Computed values

orthorhombic CuMnZr2 [Immm, #71] (-3% biaxial strain in the (001) plane) was studied in DFT-PBEsol, where its average volume per atom equals 15.7 Å³/atom. Within HSE06+D3, trigonal Hf2S7SeZr2 [P3m1, #156] (+2% uniaxial strain along [0001], other dimensions held) is found to have a calculated VBM–CBM gap of 1.16 eV. Y3As4 [I-43d] was studied in DFT-PBEsol, where its E_form equals -1.15 eV per atom. Within r²SCAN+D3(BJ), triclinic C10H5ClO3 [P-1, #2] (at 2 GPa) (remark: doubtful) is found to have a direction-averaged hole mass m_h (harmonic mean) of 7.449 m_0. rhombohedral TaV8Zr3 [R3m, #160] was studied in DFT (r2SCAN), where its average volume per atom equals 16.1 Å³/atom. Within DFT (r2SCAN), NbTiIr6 [P-6m2] is found to have a density of electronic states g(E) within roughly 0.2 eV on either side of the Fermi level of 0.492 states/eV per atom. tetragonal Al5FeHf [P4/mmm, #123] (-2.4% biaxial strain in the (110) plane) was studied in MACE-MPA-0 (machine-learned potential), where its E_strained − E_unstrained equals 16.95 meV/atom and its average in-plane normal stress (+ tensile, − compressive) equals -7.337 GPa. tetragonal BiLiMn [P4/nmm, #129] was studied in DFT (r2SCAN) (remark: not the ground state), where its density of electronic states g(E) within roughly 0.2 eV on either side of the Fermi level equals 0.270 states/eV per atom, its spin polarisation near the Fermi level equals -63.30 %, its Hill-averaged shear modulus G_H equals 19.90 GPa, its Young's modulus E in the Hill approximation equals 49.58 GPa, its second-order elastic constant C11 equals 66.24 GPa and its second-order elastic constant C12 equals 14.27 GPa. Within DFT-PBEsol, orthorhombic Ag4AuIn [Cmmm, #65] is found to have a density of electronic states g(E) within roughly 0.2 eV on either side of the Fermi level of 0.282 states/eV per atom, a Hill-averaged shear modulus G_H of 30.07 GPa, a Young's modulus E in the Hill approximation of 83.09 GPa, a polycrystalline Poisson's ratio ν (Hill average) of 0.382, a polycrystalline P-wave velocity of 3.648 km/s and a polycrystalline transverse sound velocity of 1.595 km/s. orthorhombic S3Se4Zn7 [Imm2, #44] (+1% biaxial strain in the (001) plane) was studied in DFT (r2SCAN), where its unit-cell edge length a equals 3.962 angstrom, its b lattice parameter equals 27.77 angstrom, its unit cell dimension c equals 5.467 angstrom, its density ρ equals 4.802 g cm⁻³, its average nearest-neighbour interatomic distance equals 2.385 angstrom and its shortest center-to-vertex distance in the Se coordination polyhedron equals 2.434 angstrom. Within DFT (r2SCAN), tetragonal Ba2O5Sc2 [P4/mmm, #123] (at 20 GPa) is found to have a bulk modulus of 194 GPa. hexagonal Ir6MoNb [P-6m2, #187] (+2.4% uniaxial strain along [1-100]) was studied in DFT (r2SCAN), where its unit-cell edge length a equals 5.626 angstrom, its unit cell dimension c equals 4.399 angstrom, its density ρ equals 18.76 g cm⁻³, its average nearest-neighbour interatomic distance equals 2.715 angstrom, its shortest center-to-vertex distance in the Ir coordination polyhedron equals 2.699 angstrom and its longest Ir–X distance (X = first-shell neighbor) equals 2.875 angstrom. Within DFT (r2SCAN), triclinic CaGe2O5 is found to have an average volume per atom of 11.4 Å³/atom. As measured, CaGe2O5 (P-1) has a volume of 11.35 Å³/atom (diffraction). cubic barium metatitanate (-2.4% biaxial strain in the (001) plane) was studied in DFT (r2SCAN), where its CBM effective mass equals 0.63 m_0. Experiment gives unstrained BaTiO3 (P4mm) an electron mass of 6.5 m_e. monoclinic F8Ge2Zr [C2/m, #12] (+1% uniaxial strain along [010], other dimensions held) was studied in hybrid DFT (HSE06), where its calculated E_g^dir equals 5.726 eV. SrMnSn [P4/nmm] (at 1 GPa) was studied in DFT (r2SCAN), where its average volume per atom equals 27.5 Å³/atom. As measured, SrMnSn (P4/nmm) at ambient pressure has a volume of 28.01 Å³/atom (diffraction).